First-principles data

Cd2BeSe3 (I-4m2, no. 119) was studied in GGA-PBEsol, where its harmonic average of the effective mass of holes over crystal directions equals 0.230 m0, its VRH shear modulus G equals 20.83 GPa, its E_VRH equals 55.94 GPa, its C11 equals 89.71 GPa and its C12 equals 32.19 GPa.

SrWS4 (I41/a, no. 88) was studied in GGA-PBEsol, where its formation energy equals -0.95 eV/atom.

Within GGA-PBEsol, ordered Ge0.125Si0.875 (P-4m2, no. 115) is found to have a min. optical phonon freq. at Γ (imag. as negative) of 101.4 cm^-1, a lattice thermal conductivity at 300 K, averaged over x, y and z of 53.02 W/m-K, a basal-plane (⊥ c) lattice thermal conductivity at T = 300 K of 59.84 W/m-K, a lattice thermal conductivity parallel to c (300 K) of 39.36 W/m-K and an average κL at 300 K (isotopically pure) of 57.76 W/m-K.

Within SCAN, NaNCO (R3m, no. 160) is found to have a harmonic average of the effective mass of holes over crystal directions of 2.306 m0.

LiInO2 (I41/amd) was studied in GGA-PBE, where its average volume per atom equals 11.4 Å³ per atom.

B2 MgY (Pm-3m, no. 221) (uniaxially strained by +1.6% along [110]) was studied in r²SCAN, where its electronic density of states near the Fermi level (within about 0.2 eV) equals 1.121 states/eV per atom, its mean Fermi velocity ⟨vF⟩ equals 3.382 10⁵ m/s, its strain energy per atom equals 1.438 meV per atom and its stress along the uniaxial loading direction (positive for tension) equals 1.085 GPa.

hcp Sr (P63/mmc, no. 194) was studied in AM05, where its min. optical phonon freq. at Γ (imag. as negative) equals 45.15 cm^-1.

Within GGA-PBEsol, HfSiC2 (P3m1, no. 156) is found to have an εs of 18.0.

Within GGA-PBEsol, Zr3MoAl2N2 (P3m1, no. 156) (with the lattice vectors of Ti3MoAl2N2) is found to have a ρ(300 K) of 26.8 μΩ·cm.

Within HSE06, rock-salt SrO (Fm-3m, no. 225) is found to have a calculated band gap of 4.76 eV. Experiment gives it a band gap of 5.7 eV.

BeZnSeTe (R3m, no. 160) was studied in PET-OMAD-S (machine-learned potential), where its VRH shear modulus G equals 32.84 GPa, its E_VRH equals 83.23 GPa, its C11 equals 109.8 GPa, its C12 equals 36.64 GPa, its C13 equals 30.81 GPa and its C33 equals 120.0 GPa.

Na2HgO2 (I4/mmm) was studied in PET-OMAD-S (machine-learned potential), where its average volume per atom equals 15.4 Å³ per atom. In experiments on it, the volume is 15.49 Å³/atom (diffraction).

MnP-type PdSi (Pnma, no. 62) was studied in PET-OMAD-S (machine-learned potential) (remark: without LO-TO splitting), where its ω_max(Γ) equals 382 cm^-1.

HfTiC (R3m) was studied in r²SCAN, where its formation energy equals -0.76 eV/atom.

NaNS3 (R-3c, no. 167) was studied in GGA-PBEsol (remark: doubtful), where its length of lattice vector c equals 14.02 Å.

Within optB88-vdW, YAl2 (Fd-3m, no. 227) is found to have an average volume per atom of 20.3 Å³ per atom.